According to PBE, a sheet of Pb2SSe (remark: doubtful) has a hole mass (harmonic mean over directions) of 0.167 m_e.

According to PBE, potassium lithium tantalum oxide (KLiTa₂O₆) (R3) has a hole mass (harmonic mean over directions) of 1.616 m_e.

When unstrained TiO2 (anatase, I41/amd) is measured, the hole mass is 0.8 m_e (298 K). According to r²SCAN, TiO2 (Fm-3m) (on the lattice of HfO2) has a hole mass (harmonic mean over directions) of 0.575 m_e.

Experimentally, MnO4S (Cmcm) has an ordered moment of 4.8 μB (for Mn, at 4.2 K, by neutron diffraction, on a polycrystal). At the PBE level, alpha-MnO₄S shows a hole mass (harmonic mean over directions) of 1.268 m_e and a largest spin moment on one atom of 4.544 μB.

Experimentally, WS2 (single-layer 2H, P63/mmc) has a hole mass of 0.45 m_e (monolayer, doped, 85 K, ARPES). At the LDA level, tungsten sulfide (WS₂) (P6₃/mmc) ((0001) plane strained biaxially by +3.6%, remaining dimensions unchanged) shows a hole mass (harmonic mean over directions) of 0.560 m_e.

According to PBE, zirconium titanium oxide (ZrTi₃O₈) (Cmmm) ((010) biaxial strain, ε = -0.8%) has a hole mass (harmonic mean over directions) of 2.817 m_e, an energy relative to the unstrained cell of 2.872 meV/atom and a mean in-plane stress, positive in tension of -4.785 GPa.

At the PBEsol level, InGa5N6 (Cm) (+2% uniaxial strain along [100]) shows a hole mass (harmonic mean over directions) of 0.372 m_e, an energy relative to the unstrained cell of 3.600 meV/atom and a uniaxial stress, positive in tension of 4.882 GPa.

At the r²SCAN level, SiO2 (P6222) (remark: doubtful) shows a hole mass (harmonic mean over directions) of 2.960 m_e.

At the WC level, SeTeZn₂ (R3m) shows a hole mass (harmonic mean over directions) of 0.186 m_e, a shear modulus (Hill average) of 22.80 GPa, a Young's modulus (Hill average) of 60.39 GPa, an elastic constant C11 of 91.68 GPa and an elastic constant C12 of 41.21 GPa.

Measurements on unstrained CuI (F-43m) find a hole mass of 1.4 m_e (from emission band temperature shift, exciton-electron collision emission). At the PBE+D3(BJ) level, copper iodide (CuI) (P3m1) ((0001) biaxial strain, ε = -1%) shows a hole mass (harmonic mean over directions) of 0.627 m_e, an energy relative to the unstrained cell of 1.399 meV/atom and a mean in-plane stress, positive in tension of -0.848 GPa.

At the PBEsol level, Sc2In3AlN6 (Pmm2) (at 2 GPa) shows a hole mass (harmonic mean over directions) of 0.474 m_e.

According to PBE, AlAs₂Ga₂P (Pm) ((001) plane strained biaxially by +2%, remaining dimensions unchanged) has a hole mass (harmonic mean over directions) of 0.150 m_e.

At the PBE level, AlBGaP₃ (C222₁) (shear strain of +4.5% between the [010] and [001] directions) shows a hole mass (harmonic mean over directions) of 0.352 m_e, an energy relative to the unstrained cell of 8.985 meV/atom and a shear stress of 3.695 GPa.

According to WC, sodium sulfide (Na₂S) (P6₃/mmc) (at a pressure of 2 GPa) has a hole mass (harmonic mean over directions) of 0.543 m_e.

According to r²SCAN+D4, indium gallium phosphide (InGaP₂) (Cm) (-0.75% [100] uniaxial strain) has a hole mass (harmonic mean over directions) of 0.228 m_e.

According to PBEsol+U, barium strontium zirconium oxide (Ba₂SrZr₃O₉) (P4/mmm) (remark: doubtful) has a hole mass (harmonic mean over directions) of 1.664 m_e.